Simulation summary

1. TaCo intermetallic (R-3m): DFT-PBEsol mean atomic volume 14 Å3/atom
2. cubic inverse perovskite Ca3GeO, at 4 GPa: DFT-HSE06 mean atomic volume 20 Å3/atom; vs experimental value: Ca3GeO (Pm-3m) at ambient pressure: volume = 21.14 Å³/atom (diffraction)